Simulation summary

- LiNbO3-type MgTiO3 (R3c): PET-OMAD-S (machine-learned potential) modulus of rigidity (Hill average) 72.56 GPa, Young's modulus E in the Hill approximation 190.1 GPa, C$_{11}$ 298.9 GPa, C$_{12}$ 124.7 GPa, C$_{13}$ 110.4 GPa, C$_{33}$ 227.3 GPa
- tetragonal MgGa$_2$GeN$_4$ (I$\bar{4}$2m, #121): GGA-PBEsol isotropically averaged refractive index n(λ → ∞) 2.368, n$_e$ − n$_o$ 0.035
- monoclinic Ag$_2$CdSnS$_4$ (silver cadmium tin sulfide) (Pm, #6), +4.5% uniaxial strain along [100]: PET-OMat-S (machine-learned potential) (remark: without LO-TO splitting) highest Γ-point phonon frequency 320 cm⁻¹
- orthorhombic SiC (I2$_1$2$_1$2$_1$, #24): LDA volume 11 Å³/atom [observed: SiC (R3m): volume = 10.34 Å³/atom (diffraction)]